DFT results

Within PET-MAD-S 1.6 (machine-learned potential), B3PAsSb in P3m1 (-0.75% biaxial strain in the (0001) plane) (remark: without LO-TO splitting) is found to have a top zone-centre optical mode of 799 cm⁻¹.

RbBa$_2$TaO$_5$ in Immm (+1.6% equibiaxial strain in (010), other strain components zero) was studied in PBEsol (remark: without LO-TO splitting), where its top zone-centre optical mode equals 654 cm⁻¹.

Within PET-MAD-S 1.6 (machine-learned potential), AgIn$_2$SbS$_2$ in I$\bar{4}$m2 (remark: without LO-TO splitting) is found to have a top zone-centre optical mode of 267 cm⁻¹.

Within PET-OMat-S (machine-learned potential), Ge$_3$SeTe$_2$ in Immm (remark: without LO-TO splitting) is found to have a top zone-centre optical mode of 131 cm⁻¹.

Hf3SiC in Pm-3m was studied in MACE-MPA-0 (machine-learned potential) (remark: without LO-TO splitting), where its top zone-centre optical mode equals 362 cm⁻¹.

ordered Sc$_{0.5}$In$_{0.25}$Al$_{0.25}$N in P2/m was studied in PBEsol (remark: without LO-TO splitting), where its top zone-centre optical mode equals 677 cm⁻¹.

Within PET-MAD-S 1.6 (machine-learned potential), LiTiNO in P$\bar{6}$m2 (remark: without LO-TO splitting) is found to have a top zone-centre optical mode of 622 cm⁻¹.

Within PBEsol, Nb$_2$RuMo in Pmmm (remark: without LO-TO splitting) is found to have a top zone-centre optical mode of 272 cm⁻¹.

Within PET-OMat-S (machine-learned potential), CePdBi in P6$_3$/mmc (at the lattice parameters of CePdSb) (remark: without LO-TO splitting) is found to have a top zone-centre optical mode of 188 cm⁻¹.

Within PBEsol, BaCdPb in P6$_3$/mmc (remark: without LO-TO splitting) is found to have a top zone-centre optical mode of 128 cm⁻¹.

Within r2SCAN, TiNb2C2 in Immm (remark: without LO-TO splitting) is found to have a top zone-centre optical mode of 641 cm⁻¹.

ordered Ge$_{0.9}$Si$_{0.1}$ in R3m was studied in LDA (remark: without LO-TO splitting), where its top zone-centre optical mode equals 399 cm⁻¹.

Within PET-OMat-S (machine-learned potential), YTiHfIr$_2$ in I$\bar{4}$m2 (remark: without LO-TO splitting) is found to have a top zone-centre optical mode of 254 cm⁻¹.

Within r²SCAN+D3(BJ), As2OSeS in P1, no. 1 (-2.4% (010) biaxial strain, out-of-plane dimension fixed) (remark: without LO-TO splitting) is found to have a top zone-centre optical mode of 737 cm⁻¹.

Ag$_2$CdSiSe$_3$Te in Cm (under biaxial strain of +3% in the (100) plane) was studied in PET-OMAD-S (machine-learned potential) (remark: without LO-TO splitting), where its top zone-centre optical mode equals 372 cm⁻¹.

chalcopyrite CuGaTe$_2$ was studied in HSE06 (remark: without LO-TO splitting), where its top zone-centre optical mode equals 209 cm⁻¹.

Ca$_4$Ga$_6$O$_{13}$ in I$\bar{4}$3m was studied in PBEsol (remark: without LO-TO splitting), where its top zone-centre optical mode equals 726 cm⁻¹.

ZrTe$_2$S$_6$ in C2/m was studied in rVV10 (remark: without LO-TO splitting), where its top zone-centre optical mode equals 296 cm⁻¹.

Within SevenNet-0 (machine-learned potential), Ta$_6$CuSn in Pm$\bar{3}$ (remark: without LO-TO splitting) is found to have a top zone-centre optical mode of 190 cm⁻¹.

ZnTe ([001]–[110] shear strain: +4.5%) was studied in r²SCAN+D3(BJ)-ATM (remark: without LO-TO splitting), where its top zone-centre optical mode equals 184 cm⁻¹. In experiments on unstrained ZnTe (zinc blende, F-43m), the highest zone-centre phonon is 177 cm⁻¹ (single crystal, 300 K, off-resonance Raman).

chalcopyrite CdSiP$_2$ was studied in PBEsol (remark: without LO-TO splitting), where its top zone-centre optical mode equals 476 cm⁻¹.

YZnGa in P63mc (at 8 GPa) was studied in PBEsol (remark: without LO-TO splitting), where its top zone-centre optical mode equals 248 cm⁻¹.

ordered Sn$_{0.25}$Ge$_{0.125}$Si$_{0.625}$ in P3m1 (under biaxial strain of -1.6% in the (0001) plane) was studied in PBEsol (remark: without LO-TO splitting), where its top zone-centre optical mode equals 453 cm⁻¹.

ordered GaAs$_{0.25}$Sb$_{0.75}$ in Pmm2 was studied in r2SCAN (remark: without LO-TO splitting), where its top zone-centre optical mode equals 245 cm⁻¹.

Within vdW-DF3-opt2, CsYCdBr$_6$ in P312 (remark: doubtful: it relaxed to a cell whose proportions differ from the given one's by over 8%; without LO-TO splitting) is found to have a top zone-centre optical mode of 201 cm⁻¹.

Within r2SCAN, MgGeO3 in R32 (remark: without LO-TO splitting) is found to have a top zone-centre optical mode of 733 cm⁻¹. In the lab, MgGeO3 (R-3) shows a highest zone-centre phonon of 722 cm⁻¹ (powder, Raman and infrared spectroscopy).

Within PET-OMat-S (machine-learned potential), Ga$_2$In$_2$N$_3$As in Cm (remark: without LO-TO splitting) is found to have a top zone-centre optical mode of 493 cm⁻¹.

Within PBEsol, MnCo in Pmma (at 4 GPa) (remark: without LO-TO splitting) is found to have a top zone-centre optical mode of 332 cm⁻¹.

Within r2SCAN, CsMgAgS2 in Cmme (+3% biaxial strain in the (010) plane, other dimensions held) (remark: without LO-TO splitting) is found to have a top zone-centre optical mode of 370 cm⁻¹.

Within MACE-MPA-0 (machine-learned potential), GeSe$_2$ in Fdd2 (remark: without LO-TO splitting) is found to have a top zone-centre optical mode of 287 cm⁻¹.

Within PBEsol, ScPtGa in P$\bar{6}$m2 (remark: without LO-TO splitting) is found to have a top zone-centre optical mode of 239 cm⁻¹.

HfZrCrMo$_3$ in R3m was studied in PBEsol (remark: without LO-TO splitting), where its top zone-centre optical mode equals 345 cm⁻¹.